Calculations on Mg2Zn3Se4Te (R3m) (uniaxially strained by -1.2% along [1-100]) with DFT (PBEsol) yield an average volume per atom of 24.9 Å3/atom. Calculations on SrSiP (P4/nmm) with HSE06 hybrid DFT yield an average volume per atom of 25.3 Å3/atom. With r2SCAN meta-GGA, we obtain for Na2LiIrBr6 (P-3m1) an average volume per atom of 29.9 Å3/atom. With HISS, we obtain for PtZnC4N4 (P42/mcm) an average volume per atom of 19.5 Å3/atom. Calculations on Ta4GaC2As (P-6m2) with DFT (PBEsol) yield an average volume per atom of 14.0 Å3/atom. With DFT (PBEsol), we obtain for Cs2KGaF6 (Fm-3m) an average volume per atom of 17.9 Å3/atom. Calculations on TaAu (P4/nmm) with r2SCAN meta-GGA yield an average volume per atom of 17.5 Å3/atom. With r2SCAN meta-GGA, we obtain for chalcostibite CuSbS2 (uniaxially strained by -1.5% along [100]) an average volume per atom of 20.8 Å3/atom. Experiment gives unstrained CuSbS2 (Pnma) a volume of 20.69 Å³/atom (diffraction). Calculations on La2PdPtIn2Ga4 (C222) with r2SCAN+D3(BJ) yield an average volume per atom of 20.6 Å3/atom. With r2SCAN+rVV10, we obtain for NiAu3 (P4/mmm) (-4.5% biaxial strain in the (001) plane) an average volume per atom of 15.3 Å3/atom. With r2SCAN meta-GGA, we obtain for AcKSe2 (R-3m) (-2% biaxial strain in the (0001) plane) an average volume per atom of 33.9 Å3/atom. With rVV10, we obtain for Re2STe3 (P-3m1) an average volume per atom of 24.5 Å3/atom.